Compound	Space group	Case	Method	Remark	Result	expt.
Pt3SeS5	-	sheet	hybrid DFT (HSE06)	doubtful	ionization potential 7.0 eV	-
As1 In5 P4	R3m	(11-20)-oriented surface, 8.5 Å film	DFT (r2SCAN)	-	electron affinity (EA) 3.9 eV	-
Hf1 Pd1 Si1	Pnma	-	optB88-vdW	-	theoretical gap between the highest occupied and lowest unoccupied levels 0.000 eV	-
NaBiAsBr	R3m	neutral As vacancy, 28-atom cell, from the pure elements	PBE+D3(BJ)	-	energy of formation 1.8 eV	-
InAlSb2	R3m	-	HSE06@PBE	-	theoretical band gap E_g 0.8 eV	-
Ag1 Br2 Cl3 Li1 Na3	Imm2	(100)-oriented surface, 7.9 Å film	WC	doubtful: it includes the strain energy of another functional's geometry	surface energy σ 0.4 J/m2	-
AlSb	F-43m	(110) surface, 15.2 Å film	WC	-	electron affinity (EA) 4.4 eV	electron affinity 3.6 eV ((110) face, photoelectric threshold minus the band gap)
Cs4 Hg2 S1 Te3	Pm	-	PBE+D3(BJ)	doubtful: it includes the strain energy of another functional's geometry	energy of mixing ΔE_mix (reference states: Cs2HgS2 and Cs2HgTe2, both in space group Pbam) 8.724 meV atom⁻¹	-